Computed values

Q: What does HISS give for the (110) facet of K2NiO2 [I4/mmm, No. 139] (film thickness 8.3 Å)?
A: The ionization potential is 5.8 eV.

Q: What does BEEF-vdW give for Y2NiAl8 [P4/mmm]?
A: The DOS within ~0.4 eV of EF is 0.316 states/eV per atom.

Q: What does SevenNet-0 (machine-learned potential) give for a chlorine substitutional on oxygen (ClO) (5-fold site) in Cu2La2O5 [Cm, No. 8] (1 of 20 replaced)?
A: The substitutional energy is 0.8 eV.

Task: estimate the r²SCAN result for post-titanite CaGe2O5.
Answer: cell volume per atom 11 Å3/atom
When CaGe2O5 (P1) is measured, the volume is 11.28 Å³/atom (diffraction).

Q: What does HISS give for the (001) facet of Al5MoRu6 [Immm, No. 71] (film thickness 12.7 Å)?
A: The DOS within ~0.2 eV of EF is 0.311 states/eV per atom.

Q: What does r²SCAN give for Au2NbTa3 [Fmm2, No. 42]?
A: The cell volume per atom is 18 Å3/atom.

Task: estimate the GW (G0W0@r²SCAN) result for a selenium substitutional on chlorine (SeCl) in BaCl2H2O7 [C2/c, No. 15] (1 of 4 replaced).
Answer: theoretical widest gap in the density of states around EF 4.615 eV and theoretical HOMO-LUMO energy gap ΔEHL 3.646 eV

Task: estimate the r²SCAN+rVV10 result for a neutral carbon antisite on the nickel site (CNi) in CCo2NiSc [P4/mmm, No. 123] (30 atoms/cell).
Answer: DOS within ~0.4 eV of EF 0.591 states/eV per atom

Q: What does r²SCAN give for the (10-10) facet of GaLa6Sb2 [P-62m, No. 189] (film thickness 14.7 Å)?
A: The nearest-neighbor distance averaged over all atoms is 3.191 angstrom, the slab thickness between the outermost nuclei is 13.08 angstrom and the minimum interatomic distance is 3.052 angstrom.

Task: estimate the r²SCAN result for a neutral silicon antisite on the platinum site (SiPt) in CoPtSi [F-43m, No. 216] (pure-element reservoirs, 24-atom supercell).
Answer: ΔEf 1.5 eV

Q: What does r²SCAN give for NbO3Sr [Pnma, No. 62]?
A: The lattice parameter along the a axis is 5.692 angstrom, the lattice parameter b is 8.068 angstrom, the unit-cell parameter c is 5.697 angstrom, the density is 5.801 g/cm3, the nearest-neighbor distance averaged over all atoms is 2.151 angstrom and the minimum interatomic distance is 2.026 angstrom.
As measured, NbO3Sr (Pnma) has a = 5.689, b = 8.068, c = 5.694 Å (diffraction, on the paper's own axes).

Q: What does PBEsol give for the (11-20) facet of LiO [P-6m2, No. 187] (film thickness 6.2 Å)?
A: The ionization potential is 3.7 eV.